Formula & Symmetry & Case & Method & Remark & Result & measured \\
\hline
CoRuGeSi & Pmn21 & - & r2SCAN+rVV10 & - & density of states within about 0.2 eV of the Fermi level 0.503 states/eV per atom; spin polarisation near the Fermi level -49.33 %; largest spin moment on one atom 0.881 μB & - \\
Fe3Pd3CoMn & P-4m2 & - & r2SCAN meta-GGA & - & density of states within about 0.2 eV of the Fermi level 0.507 states/eV per atom; spin polarisation near the Fermi level -49.59 %; largest spin moment on one atom 3.930 μB & - \\
HgIr4Mn2Ge & R-3m & - & DFT (PBEsol) & - & density of states within about 0.2 eV of the Fermi level 0.599 states/eV per atom; spin polarisation near the Fermi level 87.02 %; largest spin moment on one atom 3.430 μB & - \\
Ni3PtGeSi3 & Pm & under uniaxial strain of +3% in the [100] direction & r2SCAN meta-GGA & - & density of states within about 0.2 eV of the Fermi level 0.273 states/eV per atom & - \\
Si3C & R3m & -4.5% uniaxial strain along [1-100] & rSCAN & - & density of states within about 0.2 eV of the Fermi level 0.201 states/eV per atom; mean Fermi velocity 8.027 10⁵ m/s & - \\
AgVTe2 & R-3m & - & LDA (VWN) & not the ground state & density of states within about 0.2 eV of the Fermi level 0.949 states/eV per atom; mean Fermi velocity 1.691 10⁵ m/s; spin polarisation near the Fermi level 84.71 %; largest spin moment on one atom 1.962 μB & - \\
AuTlSe2 & I-4m2 & on the lattice of AgTlSe2 & DFT-LDA & - & density of states within about 0.2 eV of the Fermi level 0.547 states/eV per atom; mean Fermi velocity 5.394 10⁵ m/s & - \\
InTi2C MAX phase & - & - & DFT (PBE) & - & density of states within about 0.2 eV of the Fermi level 0.317 states/eV per atom & - \\
Ti2NbN3 & P-3m1 & -0.5% biaxial strain in the (0001) plane & DFT (PBE) & - & density of states within about 0.2 eV of the Fermi level 0.456 states/eV per atom; mean in-plane stress, positive in tension -2.411 GPa & - \\
MnCo3 & R-3m & -1.5% biaxial strain in the (0001) plane, other dimensions held & DFT (PBEsol) & - & density of states within about 0.2 eV of the Fermi level 1.349 states/eV per atom; mean Fermi velocity 2.551 10⁵ m/s; spin polarisation near the Fermi level -35.18 %; largest spin moment on one atom 2.513 μB; energy relative to the unstrained cell 9.329 meV/atom; mean in-plane stress, positive in tension -8.444 GPa & unstrained Co0.75Mn0.25 (alloy, Fm-3m): ordered moment = 0.6 μB (for Co, average moment) \\
rock salt AgF & - & +1% (110) biaxial strain, out-of-plane dimension fixed & AM05 & doubtful & density of states within about 0.2 eV of the Fermi level 0.182 states/eV per atom & - \\
cubic perovskite NbSrO3 & - & - & r2SCAN meta-GGA & doubtful & density of states within about 0.2 eV of the Fermi level 0.237 states/eV per atom & - \\
GeZrN2 & P-6m2 & - & DFT-LDA & doubtful & density of states within about 0.2 eV of the Fermi level 0.290 states/eV per atom; mean Fermi velocity 2.640 10⁵ m/s & - \\
Pd2BaPSb & P4mm & lattice fixed to that of BaPd2PAs & DFT (PBEsol) & - & density of states within about 0.2 eV of the Fermi level 0.388 states/eV per atom & - \\
Ni3PdGe2Si2 & Pm & under uniaxial strain of -3% in the [100] direction & DFT (PBE) & - & density of states within about 0.2 eV of the Fermi level 0.317 states/eV per atom; energy relative to the unstrained cell 6.836 meV/atom; uniaxial stress, positive in tension -4.872 GPa & - \\
ZrAgZnC2 & I-4m2 & at 3 GPa & DFT (PBEsol) & - & density of states within about 0.2 eV of the Fermi level 0.427 states/eV per atom & - \\
InCuRbN2 & P-4m2 & - & DFT-LDA & - & density of states within about 0.2 eV of the Fermi level 0.920 states/eV per atom & - \\
ordered CaCd3Si0.5Ge0.5 & P4mm & under uniaxial strain of -0.8% in the [001] direction & DFT (PBEsol) & doubtful & density of states within about 0.2 eV of the Fermi level 0.342 states/eV per atom; energy relative to the unstrained cell 0.237 meV/atom & - \\
LaCd4Ba & F-43m & - & DFT (PBE) & - & density of states within about 0.2 eV of the Fermi level 0.680 states/eV per atom & - \\
ZnGeN2 & P-6m2 & - & DFT-LDA & - & density of states within about 0.2 eV of the Fermi level 0.369 states/eV per atom & - \\
Re3V3Pt2 & P-6m2 & - & DFT-LDA & - & density of states within about 0.2 eV of the Fermi level 1.159 states/eV per atom & - \\
Ni2GeSi & Pmn21 & -2.4% uniaxial strain along [100] & DFT (PBE) & - & density of states within about 0.2 eV of the Fermi level 0.329 states/eV per atom; energy relative to the unstrained cell 1.694 meV/atom; uniaxial stress, positive in tension -1.158 GPa & - \\
Ti3CN2 & P-3m1 & - & DFT (PBEsol) & doubtful: the k-mesh, or the interpolation on it, may be too coarse & density of states within about 0.2 eV of the Fermi level 0.390 states/eV per atom & - \\
NbS & F-43m & - & rSCAN & - & density of states within about 0.2 eV of the Fermi level 1.208 states/eV per atom; mean Fermi velocity 4.013 10⁵ m/s & - \\